Calculated properties

Q: What does r2SCAN give for KRuO4 in I41/a?
A: The atomic volume is 16.8 Å³/atom.
In experiments on it, the volume is 17.03 Å³/atom (diffraction).

Task: estimate the SevenNet-l3i5 (machine-learned potential) result for ordered In2Al0.5Ga0.5PBi2 in C222.
Answer: atomic volume 33.3 Å³/atom

Q: What does PBEsol give for Ga6Sn in P4/nbm?
A: The atomic volume is 19.4 Å³/atom.

Task: estimate the PET-OMAD-S (machine-learned potential) result for ordered ZnS0.2Se0.4Te0.4 in I-4m2.
Answer: atomic volume 23.8 Å³/atom

Task: estimate the PBEsol result for TiNb2SiGe5 in C2.
Answer: atomic volume 15.5 Å³/atom

Q: What does PBEsol give for ordered Hf0.5ZrTi0.5SO3 in C2?
A: The atomic volume is 16.3 Å³/atom.

Task: estimate the PBEsol result for Cu5In in Cmmm.
Answer: atomic volume 12.9 Å³/atom

Task: estimate the r2SCAN result for WPtNi in I4mm.
Answer: atomic volume 13.8 Å³/atom

Q: What does PBEsol give for Co11Pb4Si in Pm-3m?
A: The atomic volume is 13.3 Å³/atom.

Task: estimate the SCAN+rVV10 result for NdTeCl in P4/nmm.
Answer: atomic volume 26.9 Å³/atom

Q: What does PBEsol give for Ca4Pd3Cu in Pmm2?
A: The atomic volume is 22.7 Å³/atom.

Q: What does MACE-MPA-0 (machine-learned potential) give for TiSiO4 in I41md?
A: The atomic volume is 9.3 Å³/atom.

Q: What does SevenNet-0 (machine-learned potential) give for Ba2Cu6P3 in P-62m?
A: The atomic volume is 20.2 Å³/atom.

Task: estimate the HSE06 result for Ag2Au6Sn in Immm.
Answer: atomic volume 18.2 Å³/atom

Task: estimate the HSE06 result for ordered Hf1.5Zr0.5N2O in Amm2.
Answer: atomic volume 17.2 Å³/atom

Q: What does PBEsol give for MgTiPd2 in Cmmm?
A: The atomic volume is 15.3 Å³/atom.